[r2SCAN] rhombohedral Zn3Ca2Se4Te (space group R3m): m_e* = 0.17 mₑ
[PET-OMAD-S (machine-learned potential)] cubic MgCuRhSc (space group F-43m): Voigt–Reuss–Hill shear modulus = 36.87 GPa, modulus of elasticity (Hill average) = 99.27 GPa, single-crystal elastic constant C11 = 132.6 GPa, single-crystal elastic constant C12 = 95.11 GPa, single-crystal elastic constant C44 = 57.82 GPa, Poisson's ratio (Voigt–Reuss–Hill average) = 0.346
[PET-OMat-S (machine-learned potential)] trigonal Mg2BaSb2 (space group P-3m1): mean atomic volume = 33.1 Å³/atom; vs lab value: volume 31.92 Å³/atom (diffraction)
[HSEsol] orthorhombic osmium diboride, +2% (001) biaxial strain: density of states N(E) averaged over approximately E_F ± 0.2 eV = 0.134 states/eV per atom, E_strained − E_unstrained = 16.00 meV per atom, half-trace of the in-plane stress tensor (compression negative) = 13.70 GPa
[PBEsol] IrRh (space group R-3m): density of states N(E) averaged over approximately E_F ± 0.4 eV = 1.151 states/eV per atom
[SCAN] Mg5SeTe4 (space group I-4m2), -2% biaxial strain in the (001) plane: E_strained − E_unstrained = 3.335 meV per atom, half-trace of the in-plane stress tensor (compression negative) = -0.845 GPa
[PET-OMat-S (machine-learned potential)] rhombohedral VB3 (space group R-3m): formation energy per atom = -0.41 eV/atom
[PBEsol] trigonal Al2InN3 (space group P-3m1), +1.6% [11-20] uniaxial strain: mean atomic volume = 9.8 Å³/atom
[HSEsol] trigonal Mn2MgP2 (space group P-3m1): calculated energy band gap = 0.00 eV
[HSE06] TiIrRhCd (space group I-4m2), on the lattice of TiIrRhIn: lowest zone-center optical phonon frequency (negative if imaginary) = 131.7 1/cm
[r2SCAN] ScGaAl2N4 (space group Cmmm): longest center-to-vertex distance in the Ga coordination polyhedron = 2.080 Å
[r2SCAN] monoclinic Al2Mo3Hf2Ta (space group C2): mean atomic volume = 17.1 Å³/atom